First-principles data

DFT-PBEsol run on pyrite FeS2 (Pa-3) finished: me* = 0.34 m_0
DFT-PBE run on cubic ordered Mg₀.₇₅Zn₀.₂₅O (#221), under biaxial strain of -2% in the (001) plane finished: me* = 0.28 m_0
SCAN run on K2PdBr4 (P4/mmm), +3% uniaxial strain along [001], other dimensions held finished: me* = 0.79 m_0
DFT (LDA) run on zinc-blende InP (F-43m), at 6 GPa finished: me* = 0.07 m_0 [observed: InP (F-43m) at ambient pressure: electron mass = 0.079 m_e]
rev-vdW-DF2 run on orthorhombic BN (#42), P = 2 GPa finished: me* = 0.46 m_0
rev-vdW-DF2 run on wurtzite ZnS, -3% biaxial (112̄0) strain at constant perpendicular cell length finished: me* = 0.19 m_0 [observed: unstrained ZnS (P63mc): electron mass = 0.28 m_e (experimental value quoted from Madelung's 1992 compilation)]
DFT-PBEsol run on InAlN2 (R3m) finished: me* = 0.13 m_0
DFT-PBEsol run on trigonal AlBPSb (#156) finished: me* = 0.27 m_0
PBE+D4 run on AlAs, under biaxial strain of -2.4% in the (110) plane (remark: doubtful: the result may have an error that comes from the set-up or the analysis) finished: me* = 0.33 m_0 [observed: unstrained AlAs (F-43m): electron mass = 0.71 m_e (density-of-states, X minimum)]
DFT-r2SCAN run on LiBaAs (P-6m2), at 1 GPa finished: me* = 0.20 m_0
DFT-PBEsol run on KYSe2 (R-3m), on the lattice of KYS2 finished: me* = 0.42 m_0
DFT (LDA) run on tetragonal MgZn₂Se₃ (#119) finished: me* = 0.12 m_0
DFT-PBE run on trigonal GaBP₂ (#156) finished: me* = 0.32 m_0
r2SCAN+rVV10 run on beta-NaN₃ finished: me* = 1.46 m_0
DFT-PBEsol run on tetragonal CaAl₂S₄ (#82) (remark: doubtful) finished: me* = 0.80 m_0
DFT-PBEsol run on tetragonal Ga₃P₂Sb (#119) finished: me* = 0.07 m_0